Compound & Symmetry & System & Method & Remark & Result & experiment \\
\hline
Mg$_2$SiO$_4$ & P-3m1 & +1% biaxial strain in the (0001) plane & TASK & - & calculated lowest direct bandgap 7.355 eV & unstrained Mg2SiO4 (forsterite, Pnma): band gap = 8.7 eV (300 K, normal-incidence specular reflectance) \\
ZnGePAs & R3m & at 2 GPa & HISS & doubtful & calculated E$_{gap}$ 0.2 eV & - \\
Sr2Au3Ga & Pmm2 & - & DFT (PBEsol) & - & DOS within ~0.2 eV of E$_F$ 0.525 states/eV per atom; Hill shear modulus 19.68 GPa; Young's modulus E in the Hill approximation 52.99 GPa; VRH Poisson's ratio 0.346; longitudinal wave velocity of the polycrystalline aggregate 2.980 km/s; v$_t$ (polycrystal) 1.445 km/s & - \\
Mg$_2$GaBiO$_6$ & R3 & -3% biaxial strain in the (10-10) plane & SevenNet-l3i5 (machine-learned potential) & - & E$_{strained}$ − E$_{unstrained}$ 16.77 meV/atom; mean in-plane stress (negative in compression) -8.026 GPa & - \\
KN$_3$ & R-3m & - & WC & - & atomic volume 21 Å³/atom & KN3 (I4/mcm): volume = 16.62 Å³/atom (diffraction) \\
IO2F & Cc & +1% biaxial strain in the (010) plane & HSE06+D3(BJ) & doubtful: it relaxed to a cell whose proportions differ from the given one's by over 8% & minimum optical phonon frequency ω$_{min}$ at the Γ point (imaginary modes negative) 85.21 cm^-1 & - \\
HfSn2 & Cmcm & - & AM05 & - & DOS within ~0.2 eV of E$_F$ 0.369 states/eV per atom & - \\
SrPb$_2$Te$_3$ & P-3m1 & - & HSE06 hybrid DFT & - & elastic Debye temperature θ$_D$ 185.8 K & - \\
CsCl-type TiCo & - & +3% biaxial strain in the (110) plane & DFT-LDA & - & calculated E$_{gap}$ 0.0 eV & unstrained TiCo (Pm-3m): band gap = 0 eV (a metal, no gap) \\
HfTi$_2$Fe & Immm & - & r2SCAN meta-GGA & - & E$_f$ -0.1 eV per atom & - \\
Ga$_3$In$_2$N$_4$Sb & Imm2 & - & PET-MAD-S 1.6 (machine-learned potential) & without LO-TO splitting & maximum zone-center phonon frequency (no LO-TO splitting) 663 cm^-1 & - \\
In$_5$N$_2$PAs$_2$ & Imm2 & - & DFT (PBEsol) & - & DOS within ~0.4 eV of E$_F$ 0.056 states/eV per atom; Hill shear modulus 32.52 GPa; Young's modulus E in the Hill approximation 85.30 GPa; VRH Poisson's ratio 0.311; hardness (Vickers, empirical estimate) 4.911 GPa; longitudinal wave velocity of the polycrystalline aggregate 4.452 km/s & - \\